Calculated properties

## fcc Au
r2SCAN results
atomic volume: 17.5 Å³ per atom
measured: volume 16.96 Å³/atom (diffraction)

## TmRuP (Pnma)
r2SCAN results
atomic volume: 16.4 Å³ per atom

## rhombohedral Ca1 Cl10 Sr4 (R-3m, #166)
HSE06 results
atomic volume: 28.0 Å³ per atom

## CaCl2-type CaBr2
r²SCAN+rVV10 results
atomic volume: 32.1 Å³ per atom
measured: volume 32.74 Å³/atom (diffraction)

## rhombohedral Al9 Ca5 (R-3m, #166)
r2SCAN results
atomic volume: 22.5 Å³ per atom

## RhBO3 (R-3c)
HSE06 results
atomic volume: 8.9 Å³ per atom

## monoclinic Au1 Cd1 Cu1 S2 Se2 Si1 (P21, #4)
r2SCAN results
atomic volume: 22.5 Å³ per atom

## Zr7TiPd16Ga8 (Fm-3m)
r2SCAN results
atomic volume: 16.3 Å³ per atom

## laitakarite (Bi4Se3)
r²SCAN+rVV10 results
atomic volume: 30.7 Å³ per atom
measured: volume 30.08 Å³/atom (diffraction)

## trigonal Al2 C2 Nb1 Ti3 (P3m1, #156)
r2SCAN results
atomic volume: 14.0 Å³ per atom

## trigonal Ca7 Cu16 Pb1 S16 (P-3m1, #164)
r²SCANh results
atomic volume: 17.4 Å³ per atom

## trigonal Na2 O3 S1 (P-3, #147)
r²SCAN+rVV10 results
atomic volume: 12.7 Å³ per atom
measured: volume 13.10 Å³/atom (diffraction)